| Crystal | Symmetry | System | Theory | Remark | Result | expt. |
|---|---|---|---|---|---|---|
| Pt4SiGe3 | Pm | - | revPBE | doubtful: it includes the strain energy of another functional's geometry | formation enthalpy -0.50 eV per atom | - |
| PdAs2 | C2/c | - | rVV10 | - | CBM effective mass 0.19 m_0 | - |
| Ni2Cu3Al5 | P4/mmm | - | PBE | without LO-TO splitting | ω_max(Γ) 355 cm⁻¹ | - |
| magnesium cadmium zinc sulfide MgCd2Zn2S5 | R3m, No. 160 | - | MACE-MPA-0 (machine-learned potential) | - | lowest zone-center optical phonon frequency (negative if imaginary) 29.49 cm⁻¹ | - |
| InGa2As2Sb | Imm2, No. 44 | +2% biaxial strain in the (001) plane, other dimensions held | PBEsol | without LO-TO splitting | ω_max(Γ) 241 cm⁻¹ | - |
| copper gallium sulfide CuGaS2 | P4/mmm, No. 123 | +2% uniaxial strain along [001] | PBEsol | - | cell volume per atom 15.5 A^3/atom | unstrained CuGaS2 (I-42d): volume 18.72 Å³/atom (diffraction) |
| AlB2P3 | Cmcm, No. 63 | - | HSE06@PBE | - | calculated lowest direct bandgap 1.325 eV | - |
| cadmium mercury zinc selenide CdHgZnSe3 | C222, No. 21 | - | Stillinger-Weber (force field) | - | bulk modulus K 57 GPa | - |
| yttrium scandium indium nitride YSc2In2N5 | Immm, No. 71 | - | PBE | - | calculated lowest direct bandgap 1.033 eV | - |
| beta-MnO2 | - | +2% uniaxial strain along [001] | PBEsol | - | mean strain normal to the load axis -0.580 % | - |
| hafnium oxide HfO2 | Pca21, No. 29 | - | MS2 | - | calculated lowest direct bandgap 4.767 eV | HfO2 (monoclinic, P21/c): smallest direct gap 5.61 eV (powder, 300 K, diffuse reflectance) |
| strontium titanium tantalum oxide Sr2TiTaO6 | P4/mmm, No. 123 | +1.5% shear strain between [110] and [001] | PBE | - | mean distance to the closest neighbouring atom 2.146 Å; shortest Ta–neighbor distance in the first coordination shell 2.002 Å; longest Ta–X distance (X = first-shell neighbor) 2.005 Å | - |
| tungsten molybdenum sulfide WMoS4 | - | atomically thin sheet, -0.75% uniaxial strain in its plane, at right angles to a shortest lattice vector | Stillinger-Weber (force field) | - | strain energy per atom 0.542 meV per atom; uniaxial stress (tension positive) -0.825 N/m | - |
| Al4PAs2Sb | Cm, No. 8 | - | PET-MAD-S 1.6+D3(BJ) (machine-learned potential) | without LO-TO splitting | ω_max(Γ) 414 cm⁻¹ | - |
| Ni | Fm-3m | - | PBEsol | - | bulk modulus K 232 GPa | bulk modulus 190 GPa (adiabatic) |
| Ag-Cu-Sn compound Ag3Cu9Sn4 | Pm, No. 6 | +4.5% uniaxial strain along [001] | PBE | doubtful | strain energy per atom 5.562 meV per atom | - |